Computed values

Calculations on RhSBr in Pmmn, no. 59 with rev-vdW-DF2 yield a volumetric mass density of 5.432 g/cc, an average nearest-neighbor distance of 2.407 angstrom, a lattice constant a of 3.567 angstrom, a b-axis length of 4.631 angstrom, a lattice parameter c of 7.953 angstrom and a ⟨d_NN⟩ (Rh site, 6-fold coordination) of 2.417 angstrom.

With DFT (PBEsol), we obtain for Pd5ZnSe in P4/mmm a volumetric mass density of 10.54 g/cc, an average nearest-neighbor distance of 2.572 angstrom, a lattice constant a of 3.928 angstrom, a lattice parameter c of 6.912 angstrom and a ⟨d_NN⟩ (Zn site, 12-fold coordination) of 2.744 angstrom. In experiments on Pd5ZnSe (P4/mmm), a = 3.936, c = 6.913 Å (single crystal, 100 K, single-crystal synchrotron X-ray diffraction).

Calculations on potassium fluoride (KF) in Fm-3m, no. 225 ([001] axis strained uniaxially by +1%) with DFT (PBEsol) yield a volumetric mass density of 2.561 g/cc, an average nearest-neighbor distance of 2.650 angstrom, a shortest K–neighbor distance in the first coordination shell of 2.650 angstrom, a longest center-to-vertex distance in the K coordination polyhedron of 2.681 angstrom and a mean ε_trans of -0.170 %. As measured, unstrained KF (carobbiite, Fm-3m) has a density of 2.48 g/cm³.

Calculations on TiNb2N3 in I4/mmm, no. 139 with DFT (PBEsol) yield a volumetric mass density of 7.535 g/cc, an average nearest-neighbor distance of 2.130 angstrom, a lattice constant a of 3.064 angstrom, a lattice parameter c of 12.95 angstrom and a ⟨d_NN⟩ (Nb site, 6-fold coordination) of 2.175 angstrom.

With DFT (r2SCAN), we obtain for Pt2CsSe3 in R-3m, no. 166 a volumetric mass density of 7.273 g/cc, an average nearest-neighbor distance of 2.656 angstrom, a lattice constant a of 7.447 angstrom, a lattice parameter c of 21.68 angstrom and a ⟨d_NN⟩ (Se site, 3-fold coordination) of 2.483 angstrom.

With DFT (PBEsol), we obtain for Pt6FeMn in Fm-3m, no. 225 a volumetric mass density of 18.36 g/cc, an average nearest-neighbor distance of 2.736 angstrom, a lattice constant a of 7.739 angstrom and a ⟨d_NN⟩ (Pt site, 12-fold coordination) of 2.736 angstrom.

With DFT (PBEsol), we obtain for AlScCu2O4 in C2/m, no. 12 a volumetric mass density of 4.851 g/cc, an average nearest-neighbor distance of 1.872 angstrom, a lattice constant a of 11.41 angstrom, a b-axis length of 3.022 angstrom, a lattice parameter c of 5.284 angstrom and a β (conventional cell) of 98.70 deg.

Calculations on AgLaO2 in R-3m, no. 166 with DFT (r2SCAN) yield a volumetric mass density of 5.973 g/cc, an average nearest-neighbor distance of 2.137 angstrom, a lattice constant a of 3.814 angstrom, a lattice parameter c of 18.45 angstrom and a ⟨d_NN⟩ (La site, 6-fold coordination) of 2.434 angstrom.

With DFT (PBEsol), we obtain for Cu2NCl in C2 a volumetric mass density of 4.587 g/cc, an average nearest-neighbor distance of 1.932 angstrom, a lattice constant a of 4.975 angstrom, a b-axis length of 5.033 angstrom, a lattice parameter c of 5.364 angstrom and a β (conventional cell) of 107.9 deg.

Calculations on ordered Hf0.5Zr0.5Se2 in P4/mmm, no. 123 with DFT (PBE) yield a volumetric mass density of 6.833 g/cc, an average nearest-neighbor distance of 2.842 angstrom, a lattice constant a of 4.650 angstrom, a lattice parameter c of 6.582 angstrom and a ⟨d_NN⟩ (Se site, 4-fold coordination) of 2.848 angstrom.

Calculations on AgGaS2 in Amm2 with DFT (PBEsol) yield a volumetric mass density of 4.641 g/cc, an average nearest-neighbor distance of 2.342 angstrom, a lattice constant a of 7.905 angstrom, a b-axis length of 7.801 angstrom and a lattice parameter c of 11.22 angstrom. Experiment gives AgGaS2 (chalcopyrite, I-42d) a density of 4.72 g/cm³ (X-ray).

With DFT (PBEsol), we obtain for TaCo2Ti in P4/mmm, no. 123 (remark: not the ground state) a volumetric mass density of 10.81 g/cc, an average nearest-neighbor distance of 2.586 angstrom, a lattice constant a of 4.256 angstrom, a lattice parameter c of 2.940 angstrom and a ⟨d_NN⟩ (Ta site, 8-fold coordination) of 2.586 angstrom.

With DFT (PBE), we obtain for In2NP in P3m1 a volumetric mass density of 5.423 g/cc, an average nearest-neighbor distance of 2.298 angstrom, a lattice constant a of 3.880 angstrom, a lattice parameter c of 6.451 angstrom and a mean first-shell distance ⟨R⟩ for the In site of 2.286 angstrom.

With DFT (r2SCAN), we obtain for Ta2S5 in Cmmm, no. 65 a volumetric mass density of 5.036 g/cc, an average nearest-neighbor distance of 2.382 angstrom, a lattice constant a of 4.884 angstrom, a b-axis length of 14.87 angstrom, a lattice parameter c of 4.741 angstrom and a mean first-shell distance ⟨R⟩ for the S site of 2.421 angstrom.

Calculations on Sn2AuAg in P-3m1, no. 164 with DFT (PBE) yield a volumetric mass density of 9.399 g/cc, an average nearest-neighbor distance of 2.857 angstrom, a lattice constant a of 4.410 angstrom, a lattice parameter c of 5.688 angstrom and a ⟨d_NN⟩ (Au site, 8-fold coordination) of 2.863 angstrom.

With DFT (PBE), we obtain for NaCl-type cadmium sulfide a volumetric mass density of 5.759 g/cc, an average nearest-neighbor distance of 2.751 angstrom, a lattice constant a of 5.503 angstrom and a shortest Cd nearest-neighbor distance of 2.751 angstrom. In experiments on it, a = 5.464 Å (powder). In experiments on CdS (wurtzite, zincblende), the density is 4.82 g/cm³ (300 K).